Calculated properties

| formula | space group | case | lab value | method | remark | result |
|---|---|---|---|---|---|---|
| Au$_2$Pt$_4$CdMg$_5$ | I4/mmm, no. 139 | at 15 GPa | - | OFR2 | doubtful | average DOS within approximately ±0.4 eV of the Fermi level 0.223 states/eV per atom |
| Ga$_3$N$_2$As | P3m1, no. 156 | -1% biaxial strain in the (10-10) plane | - | PBEsol | - | average DOS within approximately ±0.4 eV of the Fermi level 0.129 states/eV per atom; E$_{strained}$ − E$_{unstrained}$ 1.588 meV per atom; mean in-plane normal stress in the tension-positive convention -2.020 GPa |
| alpha-Ti | P63/mmc | - | plasma energy = 2.52 eV (Drude fit by eye to infrared optical constants) | r2SCAN | - | average DOS within approximately ±0.4 eV of the Fermi level 1.145 states/eV per atom; unscreened plasma energy averaged over polarisation directions 3.907 eV; Drude plasma frequency for light polarized in the basal plane 3.842 eV; ħω_p,c 4.035 eV; bulk resistivity × MFP, directional mean 12.05 10⁻¹⁶ Ω m²; bulk resistivity × MFP, basal plane 13.05 10⁻¹⁶ Ω m² |
| Rh$_9$Cr$_2$V | P-3m1, no. 164 | - | - | PBEsol | - | average DOS within approximately ±0.4 eV of the Fermi level 0.928 states/eV per atom; spin polarization near E$_F$ 30.36 %; shear modulus (VRH average) 178.5 GPa; VRH Young's modulus 440.9 GPa; elastic constant C$_{11}$ 541.7 GPa; elastic constant C$_{12}$ 160.3 GPa |
| Ru$_4$La$_4$Si$_3$Ge | I4mm, no. 107 | - | - | PBEsol | - | average DOS within approximately ±0.4 eV of the Fermi level 0.694 states/eV per atom; shear modulus (VRH average) 41.35 GPa; VRH Young's modulus 105.5 GPa; maximum zone-centre vibrational frequency of the computational cell 357.2 cm-1; ΔH$_{mix}$ relative to LaRuGe (P4/nmm) and LaRuSi (P4/nmm) 0.325 meV per atom; isotropic Poisson ratio (VRH) 0.276 |
| NbPbP$_2$O$_8$ | C2/m, no. 12 | - | - | optB86b-vdW | doubtful: a missing or small moment may come from starting with too little spin, or none | average DOS within approximately ±0.4 eV of the Fermi level 0.466 states/eV per atom |
| Sn$_2$La$_4$Ca$_2$CN | I4/mmm, no. 139 | - | - | HSE06 | - | average DOS within approximately ±0.4 eV of the Fermi level 0.262 states/eV per atom; shear modulus (VRH average) 49.69 GPa; VRH Young's modulus 119.5 GPa; maximum zone-centre vibrational frequency of the computational cell 411.1 cm-1; isotropic Poisson ratio (VRH) 0.203; longitudinal wave speed c$_L$ in a polycrystal 4.864 km s⁻¹ |
| Ga$_2$Y | P6/mmm, no. 191 | - | - | HSE06 | - | average DOS within approximately ±0.4 eV of the Fermi level 0.317 states/eV per atom; maximum zone-centre vibrational frequency of the computational cell 281.1 cm-1 |
| InZnLu$_2$ | I4/mmm, no. 139 | - | - | BEEF-vdW | - | average DOS within approximately ±0.4 eV of the Fermi level 0.652 states/eV per atom |
| cubic Ti$_2$MgO$_4$ | - | +2% biaxial strain in the (110) plane | - | r2SCAN | - | average DOS within approximately ±0.4 eV of the Fermi level 0.615 states/eV per atom; E$_{strained}$ − E$_{unstrained}$ 7.200 meV per atom; mean in-plane normal stress in the tension-positive convention 5.318 GPa |
| Rh$_2$BaGeP | Fmm2, no. 42 | - | - | PBEsol | - | average DOS within approximately ±0.4 eV of the Fermi level 0.455 states/eV per atom |
| Ti4Si3Ge | Cm | - | - | PBEsol | - | average DOS within approximately ±0.4 eV of the Fermi level 0.469 states/eV per atom; shear modulus (VRH average) 92.75 GPa; VRH Young's modulus 231.0 GPa; maximum zone-centre vibrational frequency of the computational cell 448.5 cm-1; ΔH$_{mix}$ relative to TiSi (Cmcm) and TiGe (Cmcm) 7.211 meV per atom; isotropic Poisson ratio (VRH) 0.245 |
| Pt$_3$SnTiSe$_{10}$ | P3m1, no. 156 | at 1.5 GPa | - | rVV10 | - | average DOS within approximately ±0.4 eV of the Fermi level 0.309 states/eV per atom |
| SrRuO4F | C2/m | - | - | r2SCAN | - | average DOS within approximately ±0.4 eV of the Fermi level 0.326 states/eV per atom; spin polarization near E$_F$ 82.87 %; maximum local spin moment 0.434 Bohr magnetons |
| CoPb2 | I4/mcm | - | - | HSE06 | - | average DOS within approximately ±0.4 eV of the Fermi level 0.469 states/eV per atom; maximum zone-centre vibrational frequency of the computational cell 140.1 cm-1 |
| Zr2Pd3Ag | P4mm | - | - | HSEsol | - | average DOS within approximately ±0.4 eV of the Fermi level 0.311 states/eV per atom |
| SnHf$_2$S$_4$TeSe | Cm, no. 8 | - | - | r2SCAN-L | - | average DOS within approximately ±0.4 eV of the Fermi level 0.172 states/eV per atom |
| PdSi$_2$ | Fm-3m, no. 225 | - | - | r2SCAN | - | average DOS within approximately ±0.4 eV of the Fermi level 0.269 states/eV per atom |
| Pt$_2$PdTeS$_4$Se | P1, no. 1 | - | - | rVV10 | - | average DOS within approximately ±0.4 eV of the Fermi level 0.333 states/eV per atom; shear modulus (VRH average) 30.94 GPa; VRH Young's modulus 78.05 GPa; maximum zone-centre vibrational frequency of the computational cell 299.2 cm-1; ΔH$_{mix}$ relative to Pt$_3$TeS$_4$Se (R3) and Pd$_3$TeS$_4$Se (R3) 3.198 meV per atom; isotropic Poisson ratio (VRH) 0.261 |
| Nb3W | Pm-3n | - | - | revTPSS | - | average DOS within approximately ±0.4 eV of the Fermi level 1.181 states/eV per atom; enthalpy of mixing ΔH$_{mix}$ with respect to pure Pm-3n tungsten and Pm-3n niobium 0.384 meV per atom |
| Tl$_2$AlZn$_3$Y$_3$La$_3$ | Imm2, no. 44 | - | - | TM | - | average DOS within approximately ±0.4 eV of the Fermi level 0.772 states/eV per atom |
| Al$_3$MnTiZr$_2$ | P6mm, no. 183 | - | - | mBEEF | doubtful | average DOS within approximately ±0.4 eV of the Fermi level 0.540 states/eV per atom; spin polarization near E$_F$ 17.07 %; maximum local spin moment 3.493 Bohr magnetons |
| GaFe$_3$Sb$_2$ | P6/mmm, no. 191 | - | - | LDA | - | average DOS within approximately ±0.4 eV of the Fermi level 1.034 states/eV per atom; maximum local spin moment 1.652 Bohr magnetons |
| VTa3Nb2C6 | P3m1 | on the lattice of HfTa3Nb2C6 | - | HSE06 | - | average DOS within approximately ±0.4 eV of the Fermi level 0.314 states/eV per atom |